Computed values

With r²SCAN, we obtain for strontium carbide (C2/m) a lowest zone-center optical phonon frequency (negative if imaginary) of 63.30 1/cm.
With r²SCAN, we obtain for Zr3AgZn2 (P4/mmm) (remark: doubtful: it relaxed to a cell whose proportions differ from the given one's by over 8%) a computed band gap of 0.0 eV.
Calculations on ordered Mg₀.₅Zn₀.₅O (Pmmn) (-1.5% biaxial strain in the (100) plane) with PET-OMat-S (machine-learned potential) yield an E_strain of 4.606 meV/atom and a ⟨σ∥⟩ (tension positive) of -4.999 GPa.
Calculations on Cd1 Ge1 K2 S4 (I4̄) with LDA yield a lowest zone-center optical phonon frequency (negative if imaginary) of 57.78 1/cm.
Calculations on Al1 Bi7 Ga6 (R3m) with r²SCAN yield a mean atomic volume of 32 A^3/atom.
Calculations on barium oxide (P6₃/mmc) (started as wurtzite) with GGA-PBEsol yield a mean atomic volume of 24 A^3/atom.
Calculations on ReSSe (P3m1) with r2SCAN+D3(BJ) yield a crystal density of 8.581 g/cc, an avg. NN distance rNN of 2.433 Å and a mean Re-site bond distance (CN = 6) of 2.447 Å.
With LDA, we obtain for N1 Zr6 (P3̄1m) an average DOS within approximately ±0.2 eV of the Fermi level of 0.912 states/eV per atom.
Calculations on Sc2TiGa (P4/mmm) with r²SCAN yield a mean atomic volume of 20 A^3/atom.
Calculations on ScPd2Cu (P4/mmm) with LDA (remark: without LO-TO splitting) yield a highest-frequency Γ mode without LO–TO splitting of 246 1/cm.
With r²SCAN, we obtain for Al1 Cu3 (I4/mmm) a bulk modulus B of 150 GPa.
Calculations on Ti4 Zn1 (I4/mmm) with HSE (remark: doubtful: it relaxed to a cell whose proportions differ from the given one's by over 8%) yield a formation energy per atom of -0.1 eV atom⁻¹.
Calculations on Sc2Ru3Ga (Cmmm) with r²SCAN yield a formation energy per atom of -0.5 eV atom⁻¹.
With r²SCAN, we obtain for Hg2Zn3S2Te3 (Imm2) a formation energy per atom of -0.5 eV atom⁻¹.
With LDA, we obtain for Co3 Cu1 Ti4 (Pmmm) (+3% shear strain between [100] and [010]) an average DOS within approximately ±0.2 eV of the Fermi level of 1.205 states/eV per atom and a maximum site-projected spin moment of 0.000 μB.
Measurements on In1 Ru1 Sc2 (P4/mmm) at ambient pressure find a = 3.303, c = 7.052 Å (293 K, diffraction). Calculations on In1 Ru1 Sc2 (P4/mmm) (at 1.5 GPa) with r²SCAN yield a unit-cell edge length a of 3.287 Å, a length of lattice vector c of 7.058 Å, a crystal density of 6.659 g/cc, an avg. NN distance rNN of 2.846 Å, a shortest Ru–neighbor distance in the first coordination shell of 2.766 Å and a maximum first-shell bond length around ruthenium of 2.766 Å.
Calculations on chalcopyrite magnesium silicon phosphide (+1% uniaxial strain along [100]) with GGA-PBEsol yield a lowest zone-center optical phonon frequency (negative if imaginary) of 115.1 1/cm, an isotropic average of the lattice thermal conductivity tensor at 300 K of 17.33 W/mK, a κL (⊥ c, 300 K) of 18.13 W/mK, a κph ∥ c at 300 K of 15.72 W/mK and a direction-averaged lattice contribution to the thermal conductivity at 300 K with every element isotopically pure of 17.66 W/mK.
Calculations on Hf3Pd (P4/mmm) with LDA yield a mean atomic volume of 19 A^3/atom.
With r²SCAN, we obtain for In1 S1 Te1 Y1 (R3m) a mean atomic volume of 31 A^3/atom.
Calculations on ordered Sc₀.₅In₀.₂₅Al₀.₂₅N (Pm) (+0.5% biaxial strain in the (010) plane) with G0W0+BSE yield a RI at 589 nm (incl. excitons) of 2.614.
With r²SCAN, we obtain for Al3 Cu1 Sn2 Y3 (P6̄2m) a room-temperature resistivity of 30 micro-ohm cm.
With r²SCAN, we obtain for W2Ir3Zn (P4/mmm) a computed band gap of 0.0 eV.
With HSE, we obtain for Ag2ZnSnS4 (Pc) a shortest Sn–neighbor distance in the first coordination shell of 2.401 Å and a maximum first-shell bond length around tin of 2.412 Å.
Calculations on ordered Cu₂ZnSnSe₃.₅S₀.₅ (P1) with r2SCAN0 yield a computed band gap of 1.8 eV.
With GGA-PBEsol, we obtain for Br2 Cs1 In1 (R3̄m) a lowest zone-center optical phonon frequency (negative if imaginary) of 34.03 1/cm, an average high-frequency dielectric constant of 3.803, an orientationally averaged refractive index in the long-wavelength limit of 1.950 and a linear birefringence (e-ray index minus o-ray index) of -0.096.
Calculations on TiAuNiAl (F-43m) with RPA@r2SCAN yield a formation energy per atom of -0.4 eV atom⁻¹.
Calculations on Cu1 Si2 Y3 Zn3 (P6̄2m) with GGA-PBEsol yield a bulk modulus B of 95 GPa.
Calculations on TeAsCl (P3m1) with BEEF-vdW yield a lowest zone-center optical phonon frequency (negative if imaginary) of 81.13 1/cm.
With PET-OMAD-S (machine-learned potential), we obtain for Au5Cu (P4/mmm) a mean atomic volume of 16 A^3/atom.
With r²SCAN, we obtain for Cl4 Pb1 Sr1 (P4/mmm) (remark: without LO-TO splitting) a highest-frequency Γ mode without LO–TO splitting of 210 1/cm.
With r²SCAN, we obtain for Be1 Te3 Zn2 (P3m1) a lowest zone-center optical phonon frequency (negative if imaginary) of 41.77 1/cm, an isotropic average of the lattice thermal conductivity tensor at 300 K of 18.19 W/mK, a κL (⊥ c, 300 K) of 19.01 W/mK, a κph ∥ c at 300 K of 16.56 W/mK and a direction-averaged lattice contribution to the thermal conductivity at 300 K with every element isotopically pure of 19.09 W/mK.
With r²SCAN, we obtain for Ba1 Ca6 K1 La3 Sr1 (I4mm) a crystal density of 2.740 g/cc, an avg. NN distance rNN of 3.844 Å, a unit-cell edge length a of 6.114 Å, a length of lattice vector c of 29.87 Å, a mean Ba–neighbor distance (14 nearest neighbors) of 4.430 Å and a mean K–neighbor distance (14 nearest neighbors) of 4.424 Å.